Compound & Symmetry & Method & Remark & Result & lab value \\
\hline
Hf2CBi & R-3m & DFT (r2SCAN) & - & atomic volume 18 A^3/atom & - \\
PtCs$_{2}$Se$_{16}$ & P$\bar{4}$b2, no. 117 & r²SCAN+rVV10 & - & bulk elastic modulus 21 GPa & - \\
CuLiAsP$_{3}$ & P$\bar{1}$, no. 2 & r²SCAN+rVV10 & - & atomic volume 17 A^3/atom & - \\
GaSiCN & P3m1, no. 156 & hybrid DFT (HSE06) & - & theoretical bandgap energy 4.1 eV & - \\
WVO$_{5}$ & Pmn2$_{1}$, no. 31 & r²SCAN+U & - & atomic volume 13 A^3/atom & - \\
V$_{3}$TaTi$_{6}$O$_{22}$ & P1, no. 1 & r²SCAN+U & - & ΔH$_{f}$ -2.9 eV atom⁻¹ & - \\
RhIrAl2 & Fm-3m & DFT (r2SCAN) & - & ΔH$_{f}$ -1.1 eV atom⁻¹ & - \\
Mn$_{2}$Pa & I4/mmm, no. 139 & DFT (r2SCAN) & - & atomic volume 18 A^3/atom & - \\
strontium metatantalate & P$\bar{3}$1m, no. 162 & r²SCANh & - & magnetic moment 0.0 μ_B/atom & - \\
InCd$_{2}$Ag$_{3}$ & P$\bar{3}$m1, no. 164 & DFT (r2SCAN) & - & transport spin polarization (negative if minority spins dominate) 0.00 %; minimum plasma frequency over all directions 7.57 eV; highest Drude plasma frequency along any direction 8.14 eV; resistivity × mean free path (ρλ) 11.8 10⁻¹⁶ Ω m²; ρ × λ (best axis) 11.1 10⁻¹⁶ Ω m²; ρλ figure of merit along the least favorable axis 13.2 10⁻¹⁶ Ω m² & - \\
yttrium tungstate & P$\bar{1}$, no. 2 & DFT (r2SCAN) & - & ρ$_{calc}$ 6.65 g/cm³; energy relative to competing phases 15 meV atom⁻¹; cohesive energy 6.75 eV atom⁻¹ & Y2W3O12 (Pbcn): density = 4.4 g/cm³ \\
Mo$_{3}$AlGa$_{3}$Mn$_{2}$BeMgO$_{16}$(10$\bar{1}$2) & P3m1, no. 156 & DFT (r2SCAN) & may be polar & E$_{surf}$ 1.4 J m⁻² & - \\
CsRbCdSnTe4 & I222 & Boltzmann equation in r²SCAN+rVV10 & - & relative coherence contribution to the lattice thermal conductivity at 300 K (BTE, r2SCAN) 8.61 %; ratio of κ$_{L}$ in the most conductive direction to that in the least conductive at 300 K (Boltzmann transport, r²SCAN) 1.89; smallest eigenvalue of the κ$_{L}$ tensor at 300 K (r2SCAN-BTE) 0.64 W/(m·K); mean relative phonon linewidth at 300 K (BTE, r2SCAN) 2.63 %; mean phonon thermal conductivity κ$_{ph}$ at 300 K calculated using r2SCAN with van der Waals corrections 0.84 W/(m·K) & - \\
GaAl3N4 & Pm & hybrid DFT (HSE06) & - & magnetic moment 0.0 μ_B/atom & - \\
silver molybdate & Fd$\bar{3}$m, no. 227 & hybrid DFT (HSE06) & - & theoretical minimum vertical gap between the valence and conduction bands 3.65 eV; ρ$_{calc}$ 6.03 g/cm³; energy relative to competing phases -33 meV atom⁻¹ & optical gap = 3.38 eV (the highest of five samples, the lowest being 3.30 eV, at an unstated temperature, by diffuse reflectance, on a powder), density = 6.18 g/cm³ \\
Pd$_{3}$Mg$_{3}$Li$_{3}$Si$_{2}$P & Imm2, no. 44 & DFT (r2SCAN) & - & bulk elastic modulus 92 GPa & - \\